| Formula | Symmetry | Case | Method | Remark | Result | experimental value |
|---|---|---|---|---|---|---|
| β-silicon nitride | - | -2% biaxial strain in the (0001) plane | PBE+D3 | - | calculated Eg^dir 4.189 eV | unstrained Si3N4 (cubic spinel, Fd-3m): band gap = 4.8 eV (powder, soft X-ray absorption and emission spectroscopy) |
| SrAl₄ | I4/mmm, #139 | +3% biaxial strain in the (110) plane, other dimensions held | r2SCAN+D4 | - | calculated energy gap 0.0 eV | - |
| La₃Si₂F | P4̄m2, #115 | - | PET-MAD-S 1.6 (machine-learned potential) | - | heat of formation -1.3 eV/atom | - |
| Mn₃PdNi₄ | Cmmm, #65 | - | MACE-MPA-0 (machine-learned potential) | - | average volume per atom 13 Å³/atom | - |
| AgAl₃ | C2/m, #12 | +1.6% biaxial strain in the (001) plane | DFT (PBEsol) | - | calculated energy gap 0.0 eV | - |
| CuSnO₂ | P4mm, #99 | -3.6% biaxial strain in the (001) plane | DFT-LDA | - | DOS near EF (about ±0.2 eV) 0.253 states/eV per atom; Fermi velocity averaged over the Fermi surface 4.911 10⁵ m/s | - |
| BaCuSnO4 | I4mm | at 5 GPa | PBE+D3(BJ) | doubtful | DOS near EF (about ±0.2 eV) 0.137 states/eV per atom | - |
| SnSi₅ | P3m1, #156 | +2.4% biaxial strain in the (0001) plane, other dimensions held | DFT-LDA | - | lowest zone-center optical phonon frequency (negative if imaginary) 71.40 cm⁻¹ | - |
| In2Ga3As5 | I-4m2 | - | PBE0 | - | calculated Eg^dir 1.428 eV | Ga0.6In0.4As (alloy, F-43m): band gap = 0.9 eV (polycrystal, direct, n-type, extrapolated to 0 K, optical absorption) |
| WReS₄ | P6̄m2, #187 | - | rev-vdW-DF2 | - | heat of formation -0.7 eV/atom | - |
| SnSi₅Ge₅C | Pm, #6 | +1% uniaxial strain along [100] | DFT (PBEsol) | - | unit cell dimension a 6.724 Å; lattice parameter b 3.808 Å; lattice parameter c 9.509 Å; ρ_calc 4.325 g/cm3; average nearest-neighbor distance 2.261 Å; shortest bond length from Sn to its first coordination sphere 2.222 Å | - |
| NaSr₂SiI | P4mm, #99 | +1% uniaxial strain along [001] | DFT (PBEsol) | - | lowest zone-center optical phonon frequency (negative if imaginary) 42.82 cm⁻¹ | - |
| Sr₃CoFe₂O₆ | P4/mmm, #123 | - | SevenNet-l3i5 (machine-learned potential) | - | Hill-averaged shear modulus GH 46.64 GPa; Young's modulus (Voigt–Reuss–Hill average) 120.1 GPa; elastic stiffness constant C11 174.8 GPa; elastic stiffness constant C12 112.2 GPa; elastic stiffness constant C13 40.57 GPa; elastic stiffness constant C33 140.7 GPa | - |
| Li₃Co₄O₄F₃ | I4/mmm, #139 | -1% biaxial strain in the (001) plane | PET-OMat-S (machine-learned potential) | - | average volume per atom 9 Å³/atom | - |
| Ge3Sb4 | P31c | - | PET-MAD-S 1.6 (machine-learned potential) | - | average volume per atom 31 Å³/atom | - |
| Ti3V2Si3 | P63/mcm | - | DFT (r2SCAN) | - | DOS near EF (about ±0.4 eV) 0.623 states/eV per atom | - |
| Ba2TiNbS6 | P-3m1 | - | DFT (PBEsol) | - | average volume per atom 22 Å³/atom | - |
| NiIrCo | P3m1, #156 | - | DFT (PBE) | doubtful | DOS near EF (about ±0.4 eV) 1.348 states/eV per atom; maximum local spin moment 1.747 μB | - |
| SnGeSi₆ | R3m, #160 | - | GFN1-xTB (tight binding) | - | lowest zone-center optical phonon frequency (negative if imaginary) 60.35 cm⁻¹ | - |
| bcc potassium | - | - | r2SCAN+D4 | - | average volume per atom 75 Å³/atom | volume = 72.23 Å³/atom (78 K, diffraction) |
| LiMnS₂ | R3̄m, #166 | -1.5% biaxial strain in the (10-10) plane | DFT (PBE) | not the ground state | lattice parameter c 17.82 Å; ρ_calc 3.280 g/cm3; average nearest-neighbor distance 2.471 Å; shortest bond length from Mn to its first coordination sphere 2.432 Å; largest Mn–ligand distance in the first coordination shell 2.484 Å; lattice strain Δd/d0 of the (101̄0) planes 1.103 % | - |
| Zn₅S₂Se₃ | I4̄m2, #119 | - | WC | - | electron effective mass m* 0.11 m_0 | - |
| Ni2Ge | P63/mmc | - | MACE-MPA-0 (machine-learned potential) | - | average volume per atom 12 Å³/atom | - |
| Ni₂GeSi | Pmn2₁, #31 | +3% biaxial strain in the (001) plane, other dimensions held | DFT (PBEsol) | doubtful | strain energy Es 25.74 meV atom⁻¹ | - |